First-principles data

When a neutral interstitial H atom in tetragonal HfSnSiGeO8 [I-4m2] (calculated in a cell of 24 atoms) is calculated with DFT-PBE, the theoretical widest DOS gap near the Fermi level E_F is 2.117 eV and the theoretical electronic gap between occupied and empty levels is 0.000 eV.
When rhombohedral ZnSnTe3 [R3m] is calculated with DFT-PBEsol, the mean atomic volume is 27.1 Å^3/atom.
We ran DFT-HSE06 on an atomically thin sheet of α-SnS [Pnma] (layer count 2) and found that its theoretical E_g^dir is 1.990 eV. As measured, bulk SnS (alpha-SnS, orthorhombic Pnma) has a smallest direct gap of 1.39 eV (single crystal, 27 K, spectroscopic ellipsometry).
When Li4Mg4As3P [P-43m] is calculated with DFT-PBEsol, the extraordinary minus ordinary refractive index is 0.000.
We ran PW91 on a neutral O vacancy (site 4 of 4) in MgZn5O6 [R3] (24-atom cell, from the pure elements) (remark: doubtful: it includes the strain energy of another functional's geometry) and found that its E_form is 4.15 eV.
We ran vdW-DF-C09 on a neutral S vacancy (next to 3 Hg and 1 Mg) in MgHgS2 [R3m] (28-atom cell, from the pure elements) (remark: doubtful: it includes the strain energy of another functional's geometry) and found that its E_form is 2.29 eV.
When a TiN(110) slab (5.9 Å slab) is calculated with DFT-PBEsol, the DOS within ~0.2 eV of E_F is 0.486 states/eV per atom.
We ran DFT-PBE on a face-centered cubic Ti(001) slab (8.1 Å slab) and found that its work function is 4.06 eV. Experimentally, Ti (P63/mmc) has a work function of 4.33 eV (clean surface in vacuum).
When a trigonal ordered Mg0.25Cd0.25Zn0.5O(11-20) slab [P3m1] (6.6 Å slab) is calculated with DFT-PBEsol, the theoretical E_g^dir is 1.467 eV.
We ran DFT-PBE on hexagonal Al3Si [P63/mmc] and found that its mean atomic volume is 16.1 Å^3/atom.
When a L12 ScAl3(111) slab (7.1 Å slab) is calculated with PET-OMat-S (machine-learned potential), the E_surf is 1.15 J m-2.
When a tetragonal ordered Sc0.5Al0.5N(110) slab [P4/mmm] (17.2 Å slab) is calculated with DFT-r2SCAN, the electron affinity (EA) is 2.28 eV.
When the (110) surface of Na2HF [P4/mmm] (4.7 Å film) is calculated with HSE06@PBE, the electron affinity (EA) is 0.71 eV.
We ran DFT-HSE06 on a sheet of GeSb2Te4 [R3m] (1 layer) and found that its theoretical E_g^dir is 0.738 eV.
When the (010) surface of CoV2Se4 [C2/m] (6.7 Å film) is calculated with DFT-PBEsol, the avg. NN distance r_NN is 2.320 Å, the z_max − z_min of the slab's atomic positions is 5.446 Å and the minimum interatomic distance is 2.238 Å.
When cubic V4Co3Ni5Sn4 [P-43m] is calculated with DFT-PBE, the mean atomic volume is 13.6 Å^3/atom.
When a neutral S antisite on the Re site in rhombohedral MoRe3S4Te4 [R3m] (48-atom cell, μ_i = μ_i(pure element)) is calculated with PET-OMAD-S (machine-learned potential), the E_form is 2.69 eV.
We ran MS2 on O on the F site in cubic Cs2PtF6 [Fm-3m] (x_O = 16.7%) and found that its cell spin magnetic moment is 1 μ_B and its largest single-site spin moment (m_max) is 0.384 μ_B.
When a monoclinic ordered PdSi0.5Ge0.5(001) slab [P21] (10.7 Å slab) is calculated with DFT-r2SCAN (remark: doubtful: it includes the strain energy of another functional's geometry), the E_surf is 0.58 J m-2.
When a NiAs-type SnCu(10-10) slab (14.1 Å slab) is calculated with DFT (LDA), the DOS within ~0.2 eV of E_F is 0.423 states/eV per atom.
When a zinc-blende CdSe(110) slab [F-43m] (10.8 Å slab) is calculated with DFT-PBEsol, the E_surf is 0.35 J m-2.
We ran DFT-HSE06 on a cubic Na3Bi(110) slab (16.1 Å slab) (remark: doubtful: the gap is so narrow that the bands may be crossed or inverted) and found that its theoretical E_gap is 0.14 eV. As measured, Na3Bi (P63/mmc) has a band gap of 0.36 eV (film, 1 layer, 5 K, scanning tunnelling spectroscopy).
When orthorhombic LiGaSSe [Pmn21] is calculated with PET-OMat-S (machine-learned potential) (remark: doubtful: the cell is unstable against strain in DFT), the bulk modulus K is 35 GPa.
We ran PBE+D3(BJ) on monoclinic ordered Hf0.5Zr0.5S2 [C2/m] and found that its ΔE_f is -1.68 eV/atom.
We ran DFT-PBE on an orthorhombic NbPt2(010) slab [Immm] (9.9 Å slab) and found that its E_surf is 2.71 J m-2.
When trigonal Sn3CSi20 [P3m1] is calculated with MACE-MPA-0 (machine-learned potential), the isotropic shear modulus μ (Hill approximation) is 36.71 GPa, the Hill-averaged Young's modulus is 94.59 GPa, the c11 is 130.6 GPa, the c12 is 51.93 GPa, the c13 is 42.04 GPa and the c33 is 136.8 GPa.
When a monoclinic LaLuS3(100) slab [P21/m] (13.7 Å slab) is calculated with PBE+D3(BJ) (remark: doubtful: it includes the strain energy of another functional's geometry), the E_surf is 0.89 J m-2.
We ran DFT (LDA) on triclinic ordered PdAs0.5P1.5 [P1] and found that its directionally averaged hole effective mass (harmonic mean) is 0.531 mₑ, its isotropic shear modulus μ (Hill approximation) is 59.94 GPa, its Hill-averaged Young's modulus is 154.3 GPa, its frequency of the highest optical mode at Γ in the computed cell is 442.7 cm^-1, its ΔE_mix vs. C2/c PdAs2 and C2/c PdP2 is 16.43 meV/atom and its Poisson's ratio ν_H in the Hill approximation is 0.287.
When a neutral F vacancy (site 3 of 3) in orthorhombic ordered Rb0.5K0.5AlF4 [Cmmm] (calculated in a cell of 24 atoms) is calculated with DFT-PBEsol, the mean outward relaxation of the nearest neighbours around the defect is -0.031 Å and the maximum displacement of a host atom from its unrelaxed position is 0.067 Å.
We ran DFT-HSE06 on a monoclinic ordered Zr0.5Ti0.5O2(001) slab [P2/c] (10.2 Å slab) and found that its valence band maximum below the vacuum level is 7.09 eV.
We ran DFT-r2SCAN on the (110) surface of B2 RhAl [Pm-3m] (8.5 Å film) and found that its DOS within ~0.2 eV of E_F is 0.381 states/eV per atom.
When rhombohedral Cs2Ga2Cl3F3 [R3m] is calculated with DFT-PBE, the theoretical E_gap is 3.12 eV.